Calculated properties

* Bi2Na [Fd-3m]: revPBE+D3(BJ) (remark: doubtful: it includes the strain energy of another functional's geometry) formation energy from the elements -0.08 eV/atom
* CdO6Sn5 [Cm]: r2SCAN meta-GGA (remark: doubtful: it includes the strain energy of another functional's geometry) formation energy from the elements -1.19 eV/atom
* CdHgTe2 [P3m1]: PET-MAD-S 1.6 (machine-learned potential) formation energy from the elements -0.39 eV/atom
* Re2CoB2 [P4/mbm]: r2SCAN meta-GGA formation energy from the elements -0.22 eV/atom
* Ca3SiS [P3m1]: r2SCAN meta-GGA formation energy from the elements -0.95 eV/atom
* CdO [Fm-3m]: r2SCAN meta-GGA formation energy from the elements -1.25 eV/atom [experimental value: formation enthalpy -258.2 kJ/mol, or -1.338 eV/atom (fcc, 298 K)]
* LiNaNbO6Ta [R3]: revPBE formation energy from the elements -2.42 eV/atom
* BaCrSTe [Pmm2]: PET-OMat-S (machine-learned potential) formation energy from the elements -0.99 eV/atom
* rock-salt ScS [Fm-3m]: DFT-LDA formation energy from the elements -2.17 eV/atom [experimental value: formation enthalpy -413 kJ/mol (powder, 298 K, mass-loss Knudsen effusion)]
* C4Ge4Si7Zr [P3m1]: DFT (PBE) (remark: doubtful: it includes the strain energy of another functional's geometry) formation energy from the elements 0.25 eV/atom
* Al6NbTa [P-6m2]: PET-MAD-S 1.6 (machine-learned potential) formation energy from the elements -0.24 eV/atom
* CdSiH3F3 [Pmmm]: DFT (PBE) (remark: doubtful: it includes the strain energy of another functional's geometry) formation energy from the elements -1.15 eV/atom
* AlInN2 [R-3m]: DFT (PBEsol) formation energy from the elements -0.46 eV/atom
* CMoNTa [R3m]: rVV10 (remark: doubtful: it includes the strain energy of another functional's geometry) formation energy from the elements -0.41 eV/atom
* Al8CuNi6Pt [Pmmm]: DFT (PBEsol) (remark: doubtful: it includes the strain energy of another functional's geometry) formation energy from the elements -0.65 eV/atom
* 19H-CSi [P3m1]: DFT (PBE) (remark: doubtful: it includes the strain energy of another functional's geometry) formation energy from the elements -0.28 eV/atom [experimental value: CSi (cubic, beta, F-43m): formation enthalpy -65.3 kJ/mol, or -0.338 eV/atom (298.15 K)]
* AlGaIn2OS5 [Cm]: r2SCAN meta-GGA (remark: doubtful: it includes the strain energy of another functional's geometry) formation energy from the elements -1.00 eV/atom
* AsIn3P2 [Cm], Cm order with 39% unlike pairs: rSCAN (remark: doubtful: it includes the strain energy of another functional's geometry) formation energy from the elements -0.38 eV/atom
* Bi2S3 [R-3m]: PET-OMat-S+D3(BJ) (machine-learned potential) formation energy from the elements -0.47 eV/atom [experimental value: Bi2S3 (orthorhombic, Pnma): formation enthalpy -143.1 kJ/mol (298 K)]
* AuO6Ti2Y [Pmn21]: SevenNet-0 (machine-learned potential) formation energy from the elements -2.60 eV/atom
* AuPd [I4/mmm]: r2SCAN meta-GGA formation energy from the elements -0.08 eV/atom
* CoPtSi2 [P21]: DFT (PBE) formation energy from the elements -0.43 eV/atom
* CrB-type CaSi: PBE+D3(BJ) formation energy from the elements -0.59 eV/atom [experimental value: formation enthalpy -99.21 kJ/mol (powder, 298 K, Knudsen effusion mass spectrometry and microbalance)]
* O4SiSn [C2]: SevenNet-0 (machine-learned potential) formation energy from the elements -2.08 eV/atom